Task: estimate the r²SCAN+D3(BJ) result for ZnTe in R-3m, No. 166.
Answer: hole mass (harmonic mean over directions) 0.347 m_e, shear modulus (Hill average) 15.77 GPa, Young's modulus (Hill average) 39.36 GPa, elastic constant C11 82.79 GPa and elastic constant C12 24.46 GPa
As measured, ZnTe (F-43m) has a shear modulus of 23.4 GPa. As measured, ZnTe (phase not stated) has a hole mass of 0.6 m_e (weighted average). As measured, ZnTe (zincblende, F-43m) has a Young's modulus of 64 GPa (isotropic polycrystal average).

Task: estimate the HLE17 result for SrPb2SnTe3S in Pm, No. 6 (under uniaxial strain of +1% in the [100] direction) (remark: doubtful).
Answer: hole mass (harmonic mean over directions) 0.221 m_e

Task: estimate the HSE06+D3 result for CHN5O3 in Cc, No. 9 (remark: doubtful).
Answer: hole mass (harmonic mean over directions) 4.851 m_e

Q: What does r²SCAN give for Ba2TlO3F in P4/nmm (on the lattice of Ba2InO3F)?
A: The hole mass (harmonic mean over directions) is 0.811 m_e.

Q: What does PBEsol give for Al2CuAgO4 in P-6m2, No. 187 (remark: doubtful)?
A: The hole mass (harmonic mean over directions) is 6.615 m_e.

Q: What does SCAN+rVV10 give for wurtzite CdTe in P63mc?
A: The hole mass (harmonic mean over directions) is 0.208 m_e.
When CdTe (zincblende, F-43m) is measured, the hole mass is 0.63 m_e (300 K).

Q: What does PBEsol give for CsSe3 in P-1 (+2.4% uniaxial strain along [001], other dimensions held)?
A: The hole mass (harmonic mean over directions) is 1.940 m_e.

Task: estimate the GLLB-SC result for PbCdSe2 in P3m1, No. 156 (remark: doubtful).
Answer: hole mass (harmonic mean over directions) 0.637 m_e